formula	symmetry	method	computed energy band gap [eV]	experiment
Bi2PTe3IBr2	Cm	HSE06 hybrid DFT	1.46	-
Mg8TiSn7N16	P1	HSE06 hybrid DFT	2.67	-
TaW2	P-3c1	r2SCAN meta-GGA	0.00	-
Mn3ClF5	Cm	r²SCANh	4.03	-
MnCoP4	P2_12_12	HSE06 hybrid DFT	0.24	-
Ca4MgS5	Immm	HSE06 hybrid DFT	3.53	-
In3Sn	Pm-3m	r²SCAN+rVV10	0.00	In3Sn (I4/mmm): band gap 0 eV (a metal, no gap)
Ag3PSe4	P-43m	HSE06 hybrid DFT	0.35	-
InGa3N4	I-42m	HSE06 hybrid DFT	2.15	InGa3N4 (alloy, P63mc): band gap 2.55 eV (film, 105 nm, 295 K, optical transmission)
BaPd2O4	I4_1/a	r2SCAN meta-GGA	0.00	-
ordered In0.2Al0.8As	C222_1	HSE06 hybrid DFT	2.10	-
Li5AgIn4Al2Te12	C2	HSE06 hybrid DFT	2.28	-